[SevenNet-0 (machine-learned potential)] Ga2AlZr6N3 in C2/m: atomic volume = 17 Å3/atom
[PBEsol] ZrNb5 in Cmmm: atomic volume = 18 Å3/atom
[QSGW] hexagonal yttrium sesquioxide in P-3m1, at 8 GPa: calculated energy gap = 7.2 eV [observed: Y2O3 (Ia-3) at ambient pressure: band gap = 5.6 eV (approximate value)]
[PET-MAD-S 1.6 (machine-learned potential)] Pb2SiC in P3m1 (remark: without LO-TO splitting): highest-frequency Γ mode without LO–TO splitting = 794 cm⁻¹
[PET-OMat-S (machine-learned potential)] V4SiS8 in F-43m, on the lattice of V4SiSe8: lowest Γ-point phonon frequency excluding acoustic modes (imaginary reported as negative) = 85.13 cm⁻¹
[r2SCAN] Ba2MgB2O6 in R-3m: polycrystalline shear modulus in the Voigt-Reuss-Hill approximation = 29.42 GPa, Young's modulus (Voigt–Reuss–Hill average) = 80.40 GPa, second-order elastic constant C11 = 237.6 GPa, second-order elastic constant C12 = 109.5 GPa, second-order elastic constant C13 = 46.61 GPa
[HSE06] Ir2CoSi6 in P-3m1: calculated energy gap = 0.0 eV
[HSE06] CuFe3 in P6_3/mmc: calculated energy gap = 0.0 eV
[vdW-DF] Ru3VO8 in Immm: electronic DOS in a window of about ±0.4 eV centered on the Fermi energy = 0.569 states/eV per atom
[HSE06] scandium sesquiselenide (Sc2Se3) in Immm, +1% uniaxial strain along [010], other dimensions held: calculated smallest valence-to-conduction band gap at the same k-point = 2.220 eV [observed: unstrained Sc2Se3 (Fddd): band gap = 2.13 eV]
[r2SCAN] bismuth orthoarsenate (BiAsO4) in Pbcn: calculated smallest valence-to-conduction band gap at the same k-point = 3.541 eV
[HSE06+D3(BJ)] Tl2MgSe4 in R-3m: calculated energy gap = 0.7 eV
[r2SCAN] TiZr3 in Pmm2: calculated energy gap = 0.0 eV [observed: Ti0.25Zr0.75 (alloy, α (hcp), P63/mmc): band gap = 0 eV (a metal, no gap)]
[HSE06] Mg2HgZnTe2S2 in Fmm2: calculated energy gap = 1.8 eV
[PET-OMat-S (machine-learned potential)] ordered Zn0.5Cd0.25Hg0.25S0.75Se0.25 in Amm2, +0.75% biaxial strain in the (100) plane: total energy per atom referenced to zero strain = 0.902 meV atom⁻¹, avg. in-plane stress (+ = tension) = 0.776 GPa
[GFN1-xTB (tight binding)] SnGe5 in Imm2, +1.5% biaxial strain in the (010) plane: atomic volume = 26 Å3/atom
[RPA@r2SCAN] TaHf2Se4Te2 in P3m1: formation enthalpy = -1.1 eV/atom
[PBEsol] MgCdGe2As4 in I-4, +1% uniaxial strain along [100] (remark: without LO-TO splitting): highest-frequency Γ mode without LO–TO splitting = 290 cm⁻¹
[PBEsol] ilmenite nickel titanium trioxide (remark: not the ground state): atomic volume = 10 Å3/atom [observed: volume = 10.08 Å³/atom (diffraction)]
[r2SCAN] Sn4NiCo in R-3m: cell parameter a = 4.361 Å, unit cell dimension c = 21.42 Å, density ρ = 8.366 g/cm^3, average nearest-neighbor distance = 2.657 Å
[SevenNet-0 (machine-learned potential)] Ir7V in Fm-3m: polycrystalline longitudinal sound velocity = 4.483 km s⁻¹, speed of sound (shear waves, polycrystal) = 1.890 km s⁻¹, Debye temperature from elastic constants = 261.4 K
[Stillinger-Weber (force field)] zinc-blende CdTe in F-43m, +2% biaxial strain in the (111) plane: atomic volume = 35 Å3/atom [observed: unstrained CdTe (F-43m): volume = 34.01 Å³/atom (diffraction)]
[HSE06] Ti2HfGeO8 in Cmm2: calculated smallest valence-to-conduction band gap at the same k-point = 3.291 eV
[PET-MAD-S 1.6+D3(BJ) (machine-learned potential)] CaZnP in C2/m, +1% uniaxial strain along [010]: atomic volume = 21 Å3/atom